Calculated properties

compound  symmetry  system  method  result  experiment
Au₂KCs₃Br₂  P4/mmm  -  an optimally tuned hybrid with spin-orbit coupling  calculated band gap 1.64 eV  -
Mo₃Y₂Sr₃O₆N₆  I4₁32  non-spin-polarized  r²SCAN  formation energy -2.06 eV/atom  -
Nb₂Sr₅O₁₀  Pc  -  HSE06  calculated least direct gap 4.13 eV  -
CrSiTe₃  R3̄  -  r2SCAN+rVV10  bulk modulus 31 GPa  bulk modulus = 37 GPa